Task: estimate the PBE result for SnTiPb2O6 (space group I4mm, tetragonal) (+1.5% (001) biaxial strain, out-of-plane dimension fixed).
Answer: effective mass of electrons 0.78 m0

Task: estimate the PBE result for AlB3N4 (space group R3m).
Answer: effective mass of electrons 0.46 m0

Task: estimate the HSE06@PBE result for Al2InP3 (space group Pmm2, orthorhombic) (-3.6% (010) biaxial strain, out-of-plane dimension fixed).
Answer: theoretical min. direct gap 1.881 eV

Q: What does PET-OMat-S (machine-learned potential) give for In4CuAg (space group I422, tetragonal)?
A: The lowest zone-centre optic mode frequency (negative when imaginary) is 43.71 cm-1.

Q: What does SevenNet-l3i5 (machine-learned potential) give for MgHgTe2 (space group R3m)?
A: The lowest zone-centre optic mode frequency (negative when imaginary) is 28.08 cm-1.

Q: What does PBE+D3(BJ) give for MoWS4 (space group Pm, monoclinic) (+1% (001) biaxial strain, out-of-plane dimension fixed)?
A: The avg. NN distance r_NN is 2.408 Å, the shortest S nearest-neighbour distance is 2.405 Å and the largest S–ligand distance in the first coordination shell is 2.415 Å.

Q: What does HSE06 give for beta-GaN?
A: The theoretical min. direct gap is 3.232 eV.
When it is measured, the band gap is 3.3 eV (zincblende, 0 K, direct).

Q: What does PBE+D3(BJ) give for Bi2SSeTe (space group R3m) (R3m order with 50% unlike pairs)?
A: The ΔE_f is -0.38 eV per atom.

Q: What does HSE06@PBE give for Na6STeCl2 (space group C2)?
A: The theoretical min. direct gap is 2.901 eV.

Task: estimate the PBE result for MoBi2N2O2 (space group P-6m2, hexagonal) (at a pressure of 2.5 GPa).
Answer: electronic DOS in a window of about ±0.2 eV centered on the Fermi energy 0.434 states/eV per atom

Q: What does PET-OMat-S (machine-learned potential) give for Ta6CN2 (space group P-31m, trigonal) (67% unlike-species pairs, P-31m ordering)?
A: The V/N is 13.6 A^3/atom.

Q: What does PBE give for Ca2BiTaO6 (space group P4/mmm)?
A: The ΔE_f is -2.13 eV per atom.

Task: estimate the r2SCAN result for a sheet of SnS2 (+3% biaxial strain in its plane).
Answer: energy difference ΔE with respect to the unstrained lattice 19.72 meV atom⁻¹ and avg. in-plane σ_2D (tension > 0) 2.578 N/m

Q: What does PBE give for ScNa3Cl6 (space group P21/c, monoclinic)?
A: The V/N is 24.6 A^3/atom.

Task: estimate the r2SCAN result for WHfO5 (space group Pmn21, orthorhombic) (-1% biaxial strain parallel to (100)).
Answer: largest Hf–ligand distance in the first coordination shell 2.096 Å and strain perpendicular to the (100) plane 0.642 %

Task: estimate the PBE+D3(BJ) result for 2H-WSe2 (-1.6% biaxial strain parallel to (0001)).
Answer: strain perpendicular to the (0001) plane 0.640 %

Q: What does r2SCAN give for Ru5GeSi2 (space group P2/m, monoclinic) (remark: doubtful: the average over energy may be far from the value at the Fermi level itself, and can even change the other way)?
A: The electronic DOS in a window of about ±0.4 eV centered on the Fermi energy is 0.717 states/eV per atom.

Task: estimate the HSE06 result for YIn2ScN4 (space group P3m1, trigonal) (-1.5% biaxial strain parallel to (11-20)).
Answer: theoretical min. direct gap 1.804 eV

Q: What does PET-OMAD-S (machine-learned potential) give for Li2SnPbI6 (space group P4/m)?
A: The ΔE_f is -0.75 eV per atom.

Q: What does GLLB-SC give for hexagonal BN (uniaxial [1-100] strain of +1%)?
A: The theoretical E_g is 6.29 eV.
Experimentally, unstrained BN (hexagonal, P63/mmc) has a band gap of 5.9 eV (direct).

Q: What does PET-OMat-S (machine-learned potential) give for Ag7Ni (space group Cmmm, orthorhombic) (remark: without LO-TO splitting)?
A: The highest-frequency Γ mode without LO–TO splitting is 185 cm-1.

Task: estimate the PBEsol result for SnMgNa2 (space group P63/mmc, hexagonal) (+3% (0001) biaxial strain, out-of-plane dimension fixed).
Answer: energy difference ΔE with respect to the unstrained lattice 10.81 meV atom⁻¹ and average in-plane normal stress (+ tensile, − compressive) 2.106 GPa

Q: What does PET-MAD-S 1.6 (machine-learned potential) give for Zn4SeTe3 (space group R3m, rhombohedral) (under uniaxial strain of +1.5% in the [0001] direction, other dimensions fixed)?
A: The energy difference ΔE with respect to the unstrained lattice is 1.725 meV atom⁻¹ and the longitudinal stress in uniaxial tension (+) or compression (−) is 1.374 GPa.

Q: What does LDA give for trigonal Se (space group P3221) (at 6 GPa)?
A: The V/N is 20.9 A^3/atom.
In the lab, Se (P3121) at ambient pressure shows a volume of 27.26 Å³/atom (diffraction).